Task: estimate the evGW0 from r²SCAN result for Ba₆ZrS₈ (space group Fm3̄m, cubic).
Answer: lowest direct quasiparticle bandgap at the evGW₀ level 4.06 eV

Task: estimate the evGW0 from r²SCAN result for Ruddlesden–Popper Ba₃Sn₂O₇.
Answer: lowest direct quasiparticle bandgap at the evGW₀ level 4.52 eV

Task: estimate the evGW0 from r²SCAN result for TaON (space group C2/m, monoclinic).
Answer: lowest direct quasiparticle bandgap at the evGW₀ level 3.88 eV
Experimentally, it has a smallest direct gap of 2.59 eV (powder, optical).

Q: What does evGW0 from r²SCAN give for BeSnAsP (space group Cc)?
A: The lowest direct quasiparticle bandgap at the evGW₀ level is 1.75 eV.

Task: estimate the evGW0 from r²SCAN result for AlAs.
Answer: lowest direct quasiparticle bandgap at the evGW₀ level 3.34 eV
In the lab, it shows a smallest direct gap of 3.02 eV (298 K, at zone centre).